First-principles data

When BaNb2O6 (P-31m) is calculated with r2SCAN, the calculated minimum direct band gap is 4.08 eV. As measured, BaNb2O6 (C2221) has a band gap of 3.84 eV (powder, diffuse reflectance).
We ran r²SCAN+rVV10 on La3Po4 (I-43d) and found that its density ρ is 8.59 g/cm^3, its decomposition energy ΔE_d (compound minus competing phases) is 0 meV per atom, its cohesive energy E_c is 4.75 eV per atom and its density of states at the Fermi level is 1.03 per eV per atom.
We ran r²SCAN+rVV10 with independent particles and HSE06's gap on Ba2HgAs2 (Ibam) and found that its α at λ = 1310 nm is 0.00 per μm.
We ran r²SCAN+rVV10 on K2PdC6Sb2 (P-3m1) and found that its ΔE_f is -0.21 eV per atom.